Simulation summary

| Crystal | Symmetry | Case | expt. | Theory | Remark | Theoretical widest gap near the Fermi level [eV] | Theoretical gap between filled and empty levels [eV] |
|---|---|---|---|---|---|---|---|
| ordered Hf0.5Zr0.5O2 | P-4m2, No. 115 | Bi_Zr, 1 in 4 | - | PBE | - | 3.311 | 0.202 |
| ordered Zr0.25Hf0.75O2 | P2/m, No. 10 | neutral V_O (site 2 of 4), 24-atom cell | - | PBEsol | - | 2.445 | 0.914 |
| baddeleyite (ZrO2) | - | neutral Li_i, 24-atom cell | undoped ZrO2 (P21/c): band gap = 5.5 eV | revTPSS | - | 3.593 | 0.000 |
| Ge3Si3N8 | Pm | - | - | HSEsol | - | 4.678 | 4.678 |
| ordered Ga0.25Al0.75P | Cc, No. 9 | C_P (site 2 of 4), 6.25% C | - | r2SCAN+D3(BJ) | - | 1.753 | 0.000 |
| In8O11N | P1, No. 1 | middle pair | - | r²SCAN | doubtful: the cells may differ in a second way, such as a distortion that only some of them made, so their differences needn't come from the stated change | 0.821 | 0.821 |
| alpha-Al2O3 | R-3c | - | band gap = 8.8 eV (α, 300 K) | PBE0@PBE | - | 8.403 | 8.403 |
| ordered Sb2S1.5Te1.5 | - | neutral V_S (3-fold site) in a sheet, 20-atom cell | - | PBE+D3(BJ) | - | 0.347 | 0.347 |